* AgCuNiAl in F-43m, Pb substituting for Al, 1 in 8: AM05 average DOS within approximately ±0.4 eV of the Fermi level 0.420 states/eV per atom
* ZrTi2N3 in Immm, orthorhombic, (001) face, 4.6 Å film: DFT (PBEsol) surface energy 3.20 J/m²
* Sn3Si5C4Ge4 in P3m1, neutral C vacancy (site 1 of 4), 48-atom cell, from the pure elements: TPSS (remark: doubtful: it includes the strain energy of another functional's geometry) formation enthalpy 0.08 eV
* SnSi3 in R3m, (11-20) surface, 6.1 Å film, hydrogen-capped: HSEsol theoretical energy gap 2.03 eV
* CaF2-type nickel disilicide, (111) face, 15.5 Å film: DFT-LDA surface energy 1.28 J/m²
* PbSO3 in P21/m: r2SCAN+rVV10 theoretical energy gap 3.71 eV
* CdMgZn2Se2Te2 in Cmm2, orthorhombic: DFT (PBE) cell length a 8.614 angstrom, lattice parameter b 8.711 angstrom, c-axis length 6.186 angstrom
* Ru2ZnSi in P4/mmm, tetragonal, (110) face, 4.1 Å film: DFT (PBEsol) average DOS within approximately ±0.2 eV of the Fermi level 1.386 states/eV per atom
* CsRbCd8As6 in P2/m: DFT (PBEsol) mean bond length at the Rb site for 12-fold coordination 3.786 angstrom, mean bond length at the Cs site for 12-fold coordination 3.789 angstrom
* Sc3GaIn2N6 in Pm, monoclinic: DFT (PBEsol) CBM effective mass 0.30 m₀
* B11 TiCu, (100) face, 7.7 Å film: DFT (PBEsol) work function φ 3.63 eV
* SnO2 in I-42d, (110) surface, 6.2 Å film: HSE06@PBE theoretical smallest direct gap 3.158 eV; vs experiment: bulk SnO2 (P42/mnm): band gap = 3.6 eV (bulk)
* Na2CdSnSe4 in C2/m, (010) surface, 8.0 Å film: PET-OMat-S (machine-learned potential) surface energy 0.12 J/m²
* InAlAs2 in P1, neutral As vacancy (site 1 of 6), 24-atom cell, from the pure elements: r2SCAN meta-GGA formation enthalpy 3.85 eV
* Ga4AsSb3 in Cm, (010) surface, 6.4 Å film: HSE06+D3(BJ) valence band maximum below the vacuum level 5.09 eV
* CaCrO4 (calcium chromate) in I41/amd, tetragonal: WC average volume per atom 13.6 Å3/atom; vs experiment: volume = 13.89 Å³/atom (diffraction)